crystal	symmetry	case	experiment	functional	remark	result
E-phase TiNiSi	-	+2% biaxial strain parallel to (001)	TiNiSi (Pnma): a = 6.139 Å (powder, Guinier X-ray diffraction, on the paper's own axes)	PBEsol	-	length of lattice vector a 6.213 angstrom; b-axis lattice constant 3.699 angstrom; lattice parameter c 6.859 angstrom; D_calc 5.674 g/cc; nearest-neighbor distance averaged over all atoms 2.395 angstrom; min. Ni–1NN distance 2.297 angstrom
Al₂CO	P6̄m2, No. 187	-	-	LDA	without LO-TO splitting	highest Γ-point phonon frequency 775 cm⁻¹